Computed values

We ran GFN1-xTB (tight binding) on monoclinic ZrTi₃O₈ [Cm, no. 8] (-3% biaxial strain in the (100) plane, other dimensions held) and found that its strain energy is 20.71 meV/atom and its ⟨σ∥⟩ (tension positive) is -10.43 GPa.
When CoTi [Pm-3m] is calculated with LDA (remark: doubtful), the net magnetization is 0.00 μB per atom.
We ran PBEsol on orthorhombic Pd₅CoSi₂Ge [Amm2, no. 38] and found that its average volume per atom is 13.7 Å^3/atom.
When tetragonal Ir₂Cu [I4/mcm, no. 140] (-1% biaxial strain in the (001) plane) is calculated with PET-OMAD-S (machine-learned potential), the strain energy is 3.286 meV/atom and the ⟨σ∥⟩ (tension positive) is -3.894 GPa.
When ScGaO3 [Pnma] is calculated with MACE-MPA-0 (machine-learned potential), the average volume per atom is 10.4 Å^3/atom.
We ran PBEsol on rhombohedral Sn₃PtS₈ [R-3m, no. 166] (-0.8% biaxial strain in the (0001) plane) (remark: without LO-TO splitting) and found that its top zone-centre optical mode is 337 cm⁻¹.
When orthorhombic Cs₂Au₂I₃Cl₃ [Fmm2, no. 42] (-1.2% uniaxial strain along [001]) is calculated with PBE, the lattice parameter along the a axis is 11.67 Å, the cell length b is 11.73 Å, the lattice parameter c is 11.39 Å, the ρ_calc is 4.889 g/cm³, the mean nearest-neighbor separation is 2.778 Å and the shortest Au–neighbor distance in the first coordination shell is 2.325 Å.
We ran LDA on cubic SrVO3 [Pm-3m] (-1% biaxial strain in the (110) plane) (remark: doubtful) and found that its net magnetization is 0.04 μB per atom.
We ran vdW-DF-cx on a two-dimensional structure of SnCdTe₂ (remark: doubtful) and found that its electron affinity (EA) is 4.05 eV.
When zinc-blende gallium antimonide [F-43m, no. 216] (+0.75% uniaxial strain along [110]) is calculated with PBE, the ρ_calc is 5.278 g/cm³, the mean nearest-neighbor separation is 2.692 Å, the shortest Ga–neighbor distance in the first coordination shell is 2.692 Å, the first-shell Ga bond distance (max.) is 2.698 Å and the average transverse strain is -0.178 %. Experiment gives unstrained GaSb (F-43m) a density of 5.6137 g/cm³ (single crystal, 298 K).
When a two-dimensional structure of WMoS₄ is calculated with PBE, the ionization potential (IP) is 5.80 eV.
We ran MACE-MPA-0 (machine-learned potential) on cubic HfO2 [Fm-3m] and found that its average volume per atom is 10.9 Å^3/atom. When HfO2 (Fm-3m) is measured, the volume is 11.15 Å³/atom (diffraction).
We ran PBE on enargite Cu₃AsS₄ (-1% biaxial strain in the (001) plane) and found that its lattice parameter along the a axis is 7.409 Å, its cell length b is 6.431 Å, its lattice parameter c is 6.237 Å, its ρ_calc is 4.401 g/cm³, its mean nearest-neighbor separation is 2.282 Å and its shortest Cu–neighbor distance in the first coordination shell is 2.283 Å. Experiment gives Cu3AsS4 (Pmn21) a = 7.426, b = 6.452, c = 6.163 Å (diffraction, on the paper's own axes). Experiment gives unstrained Cu3AsS4 (enargite, Pmn21) a density of 4.45 g/cm³.
We ran rev-vdW-DF2 on monoclinic ZrPtS₄ [P2/m, no. 10] (+1.5% biaxial strain in the (100) plane) and found that its average volume per atom is 20.7 Å^3/atom.
We ran PBE on rhombohedral GaAlSb₂ [R3m, no. 160] (-4.5% uniaxial strain along [11-20], other dimensions held) (remark: doubtful) and found that its hole effective mass mh* harmonically averaged over directions is 0.107 m_e.
When monoclinic HfSiC₂ [Cm, no. 8] is calculated with PET-MAD-S 1.6 (machine-learned potential), the average volume per atom is 13.1 Å^3/atom.
We ran r²SCAN+D3(BJ) on BaC2 [P6/mmm] and found that its average volume per atom is 12.9 Å^3/atom.
When W3MoSe5Te3 [Pm] is calculated with LDA, the computed Eg is 0.70 eV.
When TiRu2Al [P4/mmm] (+3% uniaxial strain along [001]) is calculated with SevenNet-0 (machine-learned potential), the strain energy is 5.222 meV/atom and the σ (uniaxial, tension positive) is 4.040 GPa.
When orthorhombic ZrTi₃Si₄ [Pmm2, no. 25] (at 15 GPa) is calculated with PBE, the density of electronic states g(E) within roughly 0.2 eV on either side of the Fermi level is 0.538 states/eV per atom.
We ran PBE on cubic perovskite PbMoO3 [Pm-3m] (on the lattice of BaMoO3) and found that its density of electronic states g(E) within roughly 0.2 eV on either side of the Fermi level is 0.450 states/eV per atom, its VRH shear modulus G is 44.01 GPa, its polycrystalline Young's modulus (Hill) is 120.8 GPa, its c11 is 242.9 GPa, its c12 is 115.9 GPa and its c44 is 34.32 GPa.
When hcp palladium is calculated with PBE, the lowest zone-centre optic mode frequency (negative when imaginary) is 67.05 cm⁻¹.
When monoclinic TiVCo₂Si₂ [P2₁/m, no. 11] (-2% biaxial strain in the (001) plane) is calculated with LDA, the strain energy is 11.84 meV/atom and the ⟨σ∥⟩ (tension positive) is -7.984 GPa.
We ran PET-OMat-S (machine-learned potential) on Ta2Mo3Co3 [Amm2] (at 10 GPa) and found that its average volume per atom is 13.9 Å^3/atom.
We ran GLLB-SC on rhombohedral B₆N₅P [R3, no. 146] (-1.2% biaxial strain in the (0001) plane) and found that its hole effective mass mh* harmonically averaged over directions is 0.752 m_e.
When orthorhombic HfMoTiN₃ [Imm2, no. 44] (+2% biaxial strain in the (001) plane) is calculated with PBE, the first-shell Mo bond distance (max.) is 2.307 Å and the ε⊥ (normal to the (001) plane) is -1.794 %.
When NbMo3C2N2 [P3m1] (+1.6% uniaxial strain along [11-20], other dimensions held) is calculated with MACE-MPA-0 (machine-learned potential), the strain energy is 4.595 meV/atom and the σ (uniaxial, tension positive) is 8.603 GPa.
We ran PBEsol on tetragonal CdMg₄O₅ [I-4m2, no. 119] (-1.6% biaxial strain in the (001) plane) (remark: doubtful) and found that its hole effective mass mh* harmonically averaged over directions is 1.411 m_e.
We ran rev-vdW-DF2 on orthorhombic SnGeSe₂ [Pmc2₁, no. 26] (-0.5% biaxial strain in the (001) plane) and found that its hole effective mass mh* harmonically averaged over directions is 0.338 m_e, its strain energy is 0.411 meV/atom and its ⟨σ∥⟩ (tension positive) is -0.434 GPa.
We ran PBEsol on trigonal InGaNSb [P3m1, no. 156] (-1% biaxial strain in the (0001) plane) and found that its ε⊥ (normal to the (0001) plane) is 0.794 %.
When tetragonal ScInN₂ [P4/nmm, no. 129] is calculated with PBE, the hole effective mass mh* harmonically averaged over directions is 0.512 m_e, the VRH shear modulus G is 112.3 GPa, the polycrystalline Young's modulus (Hill) is 278.1 GPa, the c11 is 346.8 GPa and the c12 is 64.61 GPa.
When tetragonal KInSe₂ [I-42d, no. 122] is calculated with PBEsol, the ΔEf is -0.85 eV atom⁻¹.